Simulation summary

- ordered K0.5Na0.5I [R-3m, rhombohedral], (11-20) facet, 9.4-Å-thick slab: DFT-HSE06 calculated smallest direct gap 4.422 eV
- ScAlO3 [R3c], Ge substituting for Al, 1 in 8: DFT-PBEsol ΔE_sub 5.84 eV
- titanium(IV) oxide-B, (001) facet, 12.4-Å-thick slab: DFT-r2SCAN ionisation energy 7.22 eV; vs lab value: TiO2 (P42/mnm): ionisation energy = 7.57 eV (single crystal, (001) face, UPS work function plus XPS valence-band edge)
- Hg2Mg3Zn3S4Se4 [P1, triclinic]: mBJ me* 0.25 m_0
- TaWMo3 [Cm, monoclinic], (010) facet, 4.5-Å-thick slab: DFT-r2SCAN calculated energy band gap 0.00 eV
- Fe3MnPtNi [P4mm, tetragonal]: DFT (LDA) (remark: doubtful) near-Fermi-level density of states (DOS, window half-width ≈ 0.2 eV) 0.945 states/eV per atom, spin polarization ratio near the Fermi energy -3.92 %, largest local magnetic moment (spin contribution) 2.565 μB
- SrCdAlSi2 [P3m1, trigonal]: PET-OMat-S (machine-learned potential) K0 46 GPa
- ordered Cd0.25Zn0.75O [Pm, monoclinic], Cu atom occupying a Zn lattice site (site 1 of 3), site fraction 1/12: DFT-PBEsol total magnetization of the cell 1.074 μB, largest local magnetic moment (spin contribution) 0.573 μB
- GaAl5N6 [P31m, trigonal], (10-10) facet, 4.7-Å-thick slab: DFT-PBEsol mean nearest-neighbor separation 1.830 Å, slab thickness between the outermost nuclei 3.233 Å, shortest interatomic distance 1.795 Å
- WSiGe [P3212], (0001) surface, 6.7 Å film: DFT-PBEsol mean nearest-neighbor separation 2.528 Å, slab thickness between the outermost nuclei 4.882 Å, shortest interatomic distance 2.438 Å
- TaAsBr [R3m, rhombohedral], atomically thin sheet, 2 monolayers: DFT (LDA) (remark: doubtful) work function φ 3.91 eV
- stishovite (silicon(IV) oxide) [P42/mnm, tetragonal], (100) facet, 8.5-Å-thick slab: HSE06@PBE conduction band minimum below the vacuum level 3.52 eV; vs lab value: SiO2 (amorphous): electron affinity = 0.9 eV (300 K, approximate)
- Ti3MoN2 [Imm2, orthorhombic], (100) facet, 4.1-Å-thick slab: DFT (LDA) surface energy per unit area 2.19 J/m^2
- sudburyite (palladium monoantimonide) [P63/mmc, hexagonal], neutral Sb-on-Pd antisite, Sb-rich limit, 32-atom supercell: DFT-PBEsol formation energy E_f 1.22 eV
- RuNiPtAl3 [C2/m, monoclinic]: WC near-Fermi-level density of states (DOS, window half-width ≈ 0.4 eV) 0.385 states/eV per atom
- Si5C [P3m1, trigonal], (11-20) facet, 3.6-Å-thick slab: DFT-PBEsol ionisation energy 4.94 eV
- orthorhombic ZnSiN2 [Pna21], (010) surface, 6.3 Å film: HSE06@PBE ionisation energy 7.06 eV
- hexagonal barium metatitanate [P63/mmc, hexagonal], Fe atom occupying a Ti lattice site (site 2 of 2), site fraction 1/6: DFT-r2SCAN ΔE_sub 6.59 eV
- ZnPS3 [C2/m, monoclinic], atomically thin sheet, 1L nanosheet: PBE+D3(BJ) cleavage energy 0.32 J/m^2
- WMoS3Se [Cm, monoclinic], neutral vacancy on the Se sublattice, 36-site supercell: PBE0@PBE calculated largest gap near EF 1.521 eV, calculated gap between the highest occupied and lowest unoccupied levels 1.521 eV
- GdN [Fm-3m]: DFT-PBE formation energy per atom -1.59 eV per atom; vs lab value: formation enthalpy = -331 kJ/mol (rock salt)
- hexagonal cadmium(II) telluride, (10-10) facet, 16.2-Å-thick slab: PW91 ionisation energy 5.36 eV; vs lab value: CdTe (F-43m): ionisation energy = 5.78 eV
- ZrTi2 [P6/mmm, hexagonal], neutral Ti-on-Zr antisite, 36-site supercell: DFT-PBEsol mean outward relaxation of the nearest neighbours around the defect -0.038 Å, largest host-atom relaxation distance 0.042 Å
- ZrN (zirconium(III) nitride), thin (10-10)-oriented layer, ~8 Å thick: DFT-PBEsol work function φ 4.01 eV